DFT results

trigonal Pt-Cu-Al compound PtCuAl(11-20) in P-3m1, No. 164, film thickness 6.4 Å | rev-vdW-DF2 (remark: doubtful: it includes the strain energy of another functional's geometry) | surface energy γ: 1.56 J/m2
orthorhombic Cu2SnTe3 (copper tin telluride) in Imm2, No. 44, (100) facet, film thickness 6.5 Å | r²SCAN | surface energy γ: 0.37 J/m2
monoclinic hafnium pentatelluride in Cm, No. 8 | N12-SX | calculated electronic band gap: 0.63 eV; vs measured: HfTe5 (Cmcm): band gap = 0.02 eV (single crystal, Arrhenius fit of resistance)
tetragonal ordered In0.2Al0.8N(100) in I-4, No. 82, film thickness 14.2 Å | HISS | electron affinity (EA): 4.33 eV